Calculated properties

ReAl3 (space group Pm-3n, No. 223)
functional: the learned potential PET-MAD, at its own relaxed structure and not DFT's
volume after relaxation with a machine learning potential: 14.82 Å^3/atom
MLFF-predicted E_form after MLFF relaxation: -0.173 eV per atom
MLIP energy above competing phases (MLIP-relaxed structures): 205 meV/atom

Zr2CP (space group R-3m, No. 166)
functional: the learned potential PET-MAD, at its own relaxed structure and not DFT's
volume after relaxation with a machine learning potential: 15.64 Å^3/atom
MLFF-predicted E_form after MLFF relaxation: -1.258 eV per atom
MLIP energy above competing phases (MLIP-relaxed structures): 39 meV/atom

K2Mo3Te3 (space group P-6m2, No. 187)
functional: the learned potential PET-MAD, at its own relaxed structure and not DFT's
volume after relaxation with a machine learning potential: 28.56 Å^3/atom
MLFF-predicted E_form after MLFF relaxation: -0.624 eV per atom
MLIP energy above competing phases (MLIP-relaxed structures): 79 meV/atom

Nb2BP2 (space group P-3m1, No. 164)
functional: the learned potential PET-MAD, at its own relaxed structure and not DFT's
volume after relaxation with a machine learning potential: 14.19 Å^3/atom
MLFF-predicted E_form after MLFF relaxation: -0.362 eV per atom
MLIP energy above competing phases (MLIP-relaxed structures): 602 meV/atom

HgIn2NbF6 (space group P-3, No. 147)
functional: the learned potential PET-MAD, at its own relaxed structure and not DFT's
volume after relaxation with a machine learning potential: 18.39 Å^3/atom
MLFF-predicted E_form after MLFF relaxation: -2.351 eV per atom
MLIP energy above competing phases (MLIP-relaxed structures): 70 meV/atom

LiBaBiTe (space group P4/nmm, No. 129)
functional: the learned potential PET-MAD, at its own relaxed structure and not DFT's
volume after relaxation with a machine learning potential: 32.55 Å^3/atom
MLFF-predicted E_form after MLFF relaxation: -1.297 eV per atom
MLIP energy above competing phases (MLIP-relaxed structures): 15 meV/atom

Zr2CS (space group R-3m, No. 166)
functional: the learned potential PET-MAD, at its own relaxed structure and not DFT's
volume after relaxation with a machine learning potential: 15.57 Å^3/atom
MLFF-predicted E_form after MLFF relaxation: -1.526 eV per atom
MLIP energy above competing phases (MLIP-relaxed structures): 31 meV/atom
lab value: Zr2CS (P63/mmc): volume 15.12 Å³/atom (diffraction)

CsAsSe2 (space group C2/m, No. 12)
functional: the learned potential PET-MAD, at its own relaxed structure and not DFT's
volume after relaxation with a machine learning potential: 43.04 Å^3/atom
MLFF-predicted E_form after MLFF relaxation: -0.690 eV per atom
MLIP energy above competing phases (MLIP-relaxed structures): 71 meV/atom
lab value: CsAsSe2 (Pbca): volume 34.04 Å³/atom (diffraction)

YBiI (space group Cmcm, No. 63)
functional: the learned potential PET-MAD, at its own relaxed structure and not DFT's
volume after relaxation with a machine learning potential: 33.23 Å^3/atom
MLFF-predicted E_form after MLFF relaxation: -1.109 eV per atom
MLIP energy above competing phases (MLIP-relaxed structures): 137 meV/atom

CuZn5 (space group Cmmm, No. 65)
functional: the learned potential PET-MAD, at its own relaxed structure and not DFT's
volume after relaxation with a machine learning potential: 13.53 Å^3/atom
MLFF-predicted E_form after MLFF relaxation: -0.036 eV per atom
MLIP energy above competing phases (MLIP-relaxed structures): 39 meV/atom

Th3RuBe2Al3 (space group P-62m, No. 189)
functional: the learned potential PET-MAD, at its own relaxed structure and not DFT's
volume after relaxation with a machine learning potential: 19.55 Å^3/atom
MLFF-predicted E_form after MLFF relaxation: -0.428 eV per atom
MLIP energy above competing phases (MLIP-relaxed structures): 34 meV/atom

KPd3Bi2Te2 (space group P-3m1, No. 164)
functional: the learned potential PET-MAD, at its own relaxed structure and not DFT's
volume after relaxation with a machine learning potential: 26.15 Å^3/atom
MLFF-predicted E_form after MLFF relaxation: -0.528 eV per atom
MLIP energy above competing phases (MLIP-relaxed structures): 10 meV/atom

Li6BaPd2 (space group P6/mmm, No. 191)
functional: the learned potential PET-MAD, at its own relaxed structure and not DFT's
volume after relaxation with a machine learning potential: 19.20 Å^3/atom
MLFF-predicted E_form after MLFF relaxation: -0.195 eV per atom
MLIP energy above competing phases (MLIP-relaxed structures): 73 meV/atom

Ba2BiAsH2 (space group P-4m2, No. 115)
functional: the learned potential PET-MAD, at its own relaxed structure and not DFT's
volume after relaxation with a machine learning potential: 27.98 Å^3/atom
MLFF-predicted E_form after MLFF relaxation: -0.703 eV per atom
MLIP energy above competing phases (MLIP-relaxed structures): 141 meV/atom

YTh2N (space group P-3m1, No. 164)
functional: the learned potential PET-MAD, at its own relaxed structure and not DFT's
volume after relaxation with a machine learning potential: 25.52 Å^3/atom
MLFF-predicted E_form after MLFF relaxation: -0.696 eV per atom
MLIP energy above competing phases (MLIP-relaxed structures): 294 meV/atom

NdRe5Si3 (space group P4/mmm, No. 123)
functional: the learned potential PET-OMat, at its own relaxed structure and not DFT's
volume after relaxation with a machine learning potential: 16.51 Å^3/atom
MLFF-predicted E_form after MLFF relaxation: -0.120 eV per atom
MLIP energy above competing phases (MLIP-relaxed structures): 295 meV/atom

BaBi2Sb (space group P4/mmm, No. 123)
functional: the learned potential PET-MAD, at its own relaxed structure and not DFT's
volume after relaxation with a machine learning potential: 32.87 Å^3/atom
MLFF-predicted E_form after MLFF relaxation: -0.526 eV per atom
MLIP energy above competing phases (MLIP-relaxed structures): 124 meV/atom

Cu3WO6 (space group P1, No. 1)
functional: the learned potential PET-MAD, at its own relaxed structure and not DFT's
volume after relaxation with a machine learning potential: 10.96 Å^3/atom
MLFF-predicted E_form after MLFF relaxation: -1.240 eV per atom
MLIP energy above competing phases (MLIP-relaxed structures): 115 meV/atom
lab value: Cu3WO6 (Pa-3): volume 11.75 Å³/atom (diffraction)

Rb2Cd2In3As (space group P4/nmm, No. 129)
functional: the learned potential PET-MAD, at its own relaxed structure and not DFT's
volume after relaxation with a machine learning potential: 30.13 Å^3/atom
MLFF-predicted E_form after MLFF relaxation: -0.287 eV per atom
MLIP energy above competing phases (MLIP-relaxed structures): 55 meV/atom

WBeB (space group P6_3/mmc, No. 194)
functional: the learned potential PET-MAD, at its own relaxed structure and not DFT's
volume after relaxation with a machine learning potential: 9.13 Å^3/atom
MLFF-predicted E_form after MLFF relaxation: -0.247 eV per atom
MLIP energy above competing phases (MLIP-relaxed structures): 132 meV/atom

IrSn (space group P213)
functional: the learned potential PET-MAD, at its own relaxed structure and not DFT's
volume after relaxation with a machine learning potential: 17.25 Å^3/atom
MLFF-predicted E_form after MLFF relaxation: -0.057 eV per atom
MLIP energy above competing phases (MLIP-relaxed structures): 186 meV/atom
lab value: IrSn (P63/mmc): volume 19.05 Å³/atom (diffraction)

BaSrCd2S4 (space group Pmc2_1, No. 26)
functional: the learned potential PET-MAD, at its own relaxed structure and not DFT's
volume after relaxation with a machine learning potential: 25.77 Å^3/atom
MLFF-predicted E_form after MLFF relaxation: -1.613 eV per atom
MLIP energy above competing phases (MLIP-relaxed structures): 35 meV/atom

Zr3ON (space group R3m, No. 160)
functional: the learned potential PET-MAD, at its own relaxed structure and not DFT's
volume after relaxation with a machine learning potential: 14.72 Å^3/atom
MLFF-predicted E_form after MLFF relaxation: -1.845 eV per atom
MLIP energy above competing phases (MLIP-relaxed structures): 177 meV/atom

AcRu3B2 (space group P6/mmm, No. 191)
functional: the learned potential PET-MAD, at its own relaxed structure and not DFT's
volume after relaxation with a machine learning potential: 14.12 Å^3/atom
MLFF-predicted E_form after MLFF relaxation: -0.339 eV per atom
MLIP energy above competing phases (MLIP-relaxed structures): 90 meV/atom

CsNi3PbS2 (space group R-3m, No. 166)
functional: the learned potential PET-OMATPES, at its own relaxed structure and not DFT's
volume after relaxation with a machine learning potential: 24.58 Å^3/atom
MLFF-predicted E_form after MLFF relaxation: -0.498 eV per atom
MLIP energy above competing phases (MLIP-relaxed structures): 82 meV/atom

MgTaN2 (space group R-3m, No. 166)
functional: the learned potential PET-MAD, at its own relaxed structure and not DFT's
volume after relaxation with a machine learning potential: 10.44 Å^3/atom
MLFF-predicted E_form after MLFF relaxation: -1.283 eV per atom
MLIP energy above competing phases (MLIP-relaxed structures): 88 meV/atom